Calculated properties

Crystal  Space group  Theory  Result  experiment
CrSb3(PO4)6  R3  r²SCAN+U  computed volume deformation potential of the minimum direct band gap -4.88 eV; logarithmic volume derivative of the magnetic moment 0.00; bulk modulus 72.4 GPa  -
W₃ZnK₄O₁₂  #2  r2SCAN meta-GGA  computed volume deformation potential of the minimum direct band gap 1.37 eV; bulk modulus 29.9 GPa  -
BaSr2Y6O12  P-6  r2SCAN meta-GGA  computed volume deformation potential of the minimum direct band gap -6.21 eV; bulk modulus 120 GPa  -
C₆H₆KLiO₇  #2  r²SCAN+rVV10  computed volume deformation potential of the minimum direct band gap 1.33 eV; bulk modulus 23.2 GPa  -
tantalum pentoxide  #12  r2SCAN meta-GGA  computed volume deformation potential of the minimum direct band gap 4.52 eV; bulk modulus 214 GPa  -
VSn₂F₈  #12  r²SCAN+U+rVV10  computed volume deformation potential of the minimum direct band gap 1.72 eV; logarithmic volume derivative of the magnetic moment -0.01; bulk modulus 27.6 GPa  -
YSiTe₃  #162  r²SCAN+rVV10  computed volume deformation potential of the minimum direct band gap 1.57 eV; bulk modulus 20.3 GPa  -
GaBaSbS₄  #11  r²SCAN+rVV10  computed volume deformation potential of the minimum direct band gap 0.86 eV; bulk modulus 15.4 GPa  -
brannerite-type CuV2O6  C2/m  r2SCAN meta-GGA  computed volume deformation potential of the minimum direct band gap 0.47 eV; logarithmic volume derivative of the magnetic moment 0.17; bulk modulus 26.3 GPa  -
BiCa₂SbO₆  #146  r2SCAN meta-GGA  computed volume deformation potential of the minimum direct band gap -1.57 eV; bulk modulus 116 GPa  -
indium monotelluride  #160  r²SCAN+rVV10  computed volume deformation potential of the minimum direct band gap 0.20 eV; bulk modulus 21.1 GPa  InTe (I4/mcm): bulk modulus = 28.7 GPa (high-pressure diffraction)
Ca2YMoO6  P21/c  r²SCAN+U  computed volume deformation potential of the minimum direct band gap 1.08 eV; logarithmic volume derivative of the magnetic moment 0.39; bulk modulus 149 GPa  -